Crystal; Symmetry; Case; Method; Remark; Result; observed
Pb3Si5; Pmm2; P_{Si} defect (site 2 of 5), 1/20 substitution; GGA-PBE; -; electronic density of states near the Fermi level (within about 0.4 eV) 0.336 states/eV per atom; -
CdGa2Se4; P-42m; -; GGA-PBEsol; -; frequency of the highest optical mode at Γ in the computed cell 265.4 cm-1; -
zinc-blende AlAs; F-43m; (110) surface, 12.2 Å film; r²SCAN; -; surface formation energy 0.86 J/m²; -
ZrNi4As2; P4_2/mnm; (001) facet, film 9.3 angstroms in thickness; GGA-PBEsol; -; "average distance from each atom to its closest neighbor 2.374 Å; slab thickness between the outermost nuclei 7.764 Å; minimum interatomic distance 2.275 Å"; -
AlBAs2; C2/m; (110) facet, film 10.5 angstroms in thickness; DFT-LDA; doubtful: it includes the strain energy of another functional's geometry; surface formation energy 1.15 J/m²; -
MnP-type PtGe; Pnma; -; PET-MAD-S 1.6 (machine-learned potential); -; cell volume per atom 16.4 Å³/atom; volume = 16.14 Å³/atom (diffraction)
GaAl4P3As2; Imm2; (100) facet, film 4.0 angstroms in thickness; PET-MAD-S 1.6 (machine-learned potential); -; surface formation energy 0.72 J/m²; -
TaWMo; Fmm2; -; PET-MAD-S 1.6 (machine-learned potential); -; cell volume per atom 16.5 Å³/atom; -
Ni3Al4; C2/m; (001) facet, film 18.6 angstroms in thickness; r²SCAN; -; electronic density of states near the Fermi level (within about 0.2 eV) 0.376 states/eV per atom; -
BaZrO3; Cmmm; N_{O} defect (site 2 of 2), 8.33% N-doped, under +0.8% (110) epitaxial strain; GGA-PBE; -; "length of lattice vector a 5.960 Å; b lattice parameter 6.027 Å; lattice parameter c 4.262 Å; mean dopant–neighbour distance over the 2 closest atoms 2.163 Å; volume change per atom 0.200 %"; -
GaAlBAs3; P3m1; (11-20) surface, 7.7 Å film; HSE06@PBE; -; EA 3.99 eV; -
WCu5; P6_322; (10-10) facet, film 3.9 angstroms in thickness; PET-OMat-S (machine-learned potential); -; surface formation energy 1.83 J/m²; -
TiNiSi2; Pmn2_1; (100) facet, film 7.6 angstroms in thickness; WC; doubtful: it includes the strain energy of another functional's geometry; surface formation energy 1.60 J/m²; -
ordered Ge1.5Si1.5N4; Imm2; Al_{Ge} defect (6-fold site), 1/6 substitution; DFT-LDA; doubtful: it includes the strain energy of another functional's geometry; energy of substitution -1.43 eV; -
Ge7Si; P3m1; Ga substituting for Ge (site 2 of 7), 14.3% Ga; optB88-vdW; -; calculated energy separation between the highest filled and lowest empty states 0.000 eV; -
AlP; -; (110) film, about 10 Å thick, with N for the outermost P; GGA-PBEsol; -; EA 4.55 eV; -
TiTaSi4; F222; (110) facet, film 6.2 angstroms in thickness; r2SCAN+rVV10; -; electronic density of states near the Fermi level (within about 0.2 eV) 0.578 states/eV per atom; -
MoSSe; Cm; sheet, 2 layers; PET-OMat-S+D3(BJ) (machine-learned potential); -; cleavage energy 0.54 J/m²; -
InGaMgO4; R3m; -; GGA-PBE; -; calculated lowest direct bandgap 2.298 eV; -
PbSnO2; P4mm; free-standing 2D crystal, number of layers: 2; PBE0@PBE; doubtful; EA 3.59 eV; -
Au2Ge2Te5; P-3m1; -; PET-OMAD-S (machine-learned potential); doubtful: the cell is unstable against strain in DFT; single-crystal elastic constant C44 30.09 GPa; -
Ga7AlSbP2As5; Pm; -; PET-MAD-S 1.6 (machine-learned potential); -; cell volume per atom 22.9 Å³/atom; -
Ga3B4As7; Cm; neutral As vacancy (site 5 of 7), 42-atom cell; DFT-LDA; doubtful; "M_tot per cell 0.001 Bohr magnetons; highest spin moment of any atom 0.000 Bohr magnetons"; -
TiTa3NbC5; Imm2; (010) facet, film 4.4 angstroms in thickness; GGA-PBE; -; "average distance from each atom to its closest neighbor 2.141 Å; slab thickness between the outermost nuclei 2.312 Å; minimum interatomic distance 2.109 Å"; -